Simulation summary

r2SCAN gives the (010) face of WSiGe (space group Pmmn) (12.1 Å thick) a work function Φ of 4.56 eV.
LDA+U predicts that a nanosheet of ZrTiN2Cl2 (space group P2/m) (2 monolayers) has an EA of 5.70 eV.
PBE predicts that the (010) surface of ZrHfO4 (space group Pmmn) (3.5 Å film) has an EA of 2.59 eV.
PW91 gives Sr3InN3 (space group P63/m) a formation energy from the elements of -0.76 eV/atom.
SevenNet-0 (machine-learned potential) gives a neutral Mg vacancy in MgZnO2 (space group R-3m) (32-atom cell, from the pure elements) an energy of formation of 7.00 eV.
PET-OMat-S (machine-learned potential) predicts that Ti2NbN3 (space group I4/mmm) has a bulk elastic modulus of 273 GPa.
BLYP predicts that InLiO (space group P4/mmm) (at a (001) biaxial strain of -1.5%, indices referred to the ordered structure's axes) has an average DOS within approximately ±0.4 eV of the Fermi level of 0.164 states/eV per atom.
vdW-DF2 gives a nanosheet of ordered W0.5Mo0.5O3 (space group Pmn21) (2 monolayers) an EA of 7.76 eV.
PET-OMat-S (machine-learned potential) gives the (010) face of HfTiNbN3 (space group Imm2) (4.4 Å thick) a γ_surf of 1.16 J m⁻².
LDA gives TiO2-II (space group Pbcn) a formation energy from the elements of -3.46 eV/atom. Measurements on TiO2 (rutile, P42/mnm) find a formation enthalpy of -930 kJ/mol.
PET-OMat-S (machine-learned potential) predicts that AlInGa2P3As (space group Pm) has a GH of 38.98 GPa, a polycrystalline Young's modulus (Hill) of 98.15 GPa, an energy relative to the composition-weighted average of In2Ga2P3As and Al2Ga2P3As in their Amm2 forms of 11.85 meV atom⁻¹, a νH of 0.259, an estimated Vickers hardness (empirical correlation) of 5.886 GPa and a longitudinal sound speed in the polycrystalline material of 5.426 km s⁻¹.
LDA predicts that Y2AsPO8 (space group I-4m2) has a shear sound speed (polycrystalline) of 3.589 km s⁻¹ and a Debye temperature from elastic wave velocities of 521.2 K.
PBEsol predicts that ordered TiGe0.5Si1.5 (space group C2) has a cell length a of 4.818 angstrom, a unit-cell parameter b of 8.274 angstrom, a lattice parameter c of 4.907 angstrom, a density of 4.919 g cm⁻³, an average nearest-neighbor distance of 2.544 angstrom and a β (conventional cell) of 119.3 deg.
r2SCAN gives Cd5ZnSeTe5 (space group P3m1) a calculated maximum bandgap in the neighbourhood of the Fermi energy of 0.963 eV and a calculated HOMO-LUMO gap of 0.963 eV.
PBEsol gives a Sb_{Ge} center in ordered Ge0.25Si0.75 (space group P-4m2) (on 1 of 8 sublattice sites) a cell length a of 3.896 angstrom, a lattice parameter c of 5.529 angstrom, a ⟨dNN⟩ (dopant site, 4-fold coordination) of 2.572 angstrom and a relative change in volume per atom of 1.044 %.
PET-OMat-S (machine-learned potential) predicts that K2WBr3Cl3 (space group Fmm2) has a max. Γ phonon freq. (computed cell) of 311.9 1/cm.
PBE+D3(BJ) gives the (0001) surface of alpha-quartz GeO2 (space group P3121) (7.7 Å film) a γ_surf of 1.05 J m⁻².
rVV10 predicts that ordered Zr0.5Ti0.5Si (space group P21/m) has an average DOS within approximately ±0.2 eV of the Fermi level of 0.306 states/eV per atom.
MACE-MPA-0 (machine-learned potential) predicts that NaNbO3 (space group R3m) has an atomic volume of 13.1 A^3/atom. As measured, NaNbO3 (Pbcm) has a volume of 11.89 Å³/atom (diffraction).
HSE06@PBE predicts that the (110) surface of zinc-blende CdS (space group F-43m) (6.3 Å film) has an EA of 3.98 eV. As measured, CdS (P63mc) has an electron affinity of 4.5 eV (n-type).
PBEsol predicts that a Vac_{C}× center in wurtzite SiC (supercell size: 48 atoms) has an average outward displacement of the defect's nearest neighbors of -0.035 angstrom and a maximum host-atom displacement of 0.065 angstrom.
PBEsol gives In4Al4P4SbAs3 (space group Cm) a hole conductivity effective mass (directional harmonic mean) of 0.182 m_e and an energy relative to the composition-weighted average of InAlPAs and InAlPSb in their Pm forms of -0.148 meV atom⁻¹.
PBE+D3 gives the (100) surface of orthorhombic MgSiN2 (space group Pna21) (10.6 Å film) (remark: doubtful: it includes the strain energy of another functional's geometry) a γ_surf of 2.33 J m⁻².
PBEsol predicts that wurtzite AlN (space group P63mc) has a direction-averaged optical dielectric constant of 4.563, a zero-frequency electronic refractive index (directional average) of 2.136 and a Δn (ne − no) of 0.054. Experimentally, AlN (P63mc) has an electronic permittivity of 4.6 and a refractive index of 2.2 (wurtzite, 300 K).
RPBE gives a Si_{Ni}× center in CoNiSi4 (space group P4/mmm) (24-atom supercell, elemental reference states) (remark: doubtful: it includes the strain energy of another functional's geometry) an energy of formation of 3.27 eV.
SevenNet-l3i5 (machine-learned potential) predicts that a Vac_{Ta}× center in Li2TaNbO6 (space group R3) (40-atom supercell, elemental reference states) has an energy of formation of 17.23 eV.
PBE gives a Se_{Ag}× center in AgSe (space group F-43m) (32-atom simulation cell, Se-rich chemical potentials) an energy of formation of 0.07 eV.
PBEsol gives Ca substituting for Ba in Ba2FeNbO6 (space group P4/mmm) (1 in 6) (remark: not the ground state; doubtful) a ΔE_sub of 0.32 eV.
PBE predicts that Ba4Al2TaNbO12 (space group I4/mmm) (remark: doubtful) has a hole conductivity effective mass (directional harmonic mean) of 1.512 m_e.
PBEsol gives Si2CGe (space group R3m) a density of states at the Fermi level of 0.231 states/eV per atom and an avg. Fermi velocity vF of 8.259 10⁵ m/s.
SevenNet-l3i5 (machine-learned potential) gives PtAg3Cu4 (space group Cm) an atomic volume of 14.7 A^3/atom.
PBE predicts that YAl2InN4 (space group Cmmm) has a formation energy from the elements of -0.58 eV/atom.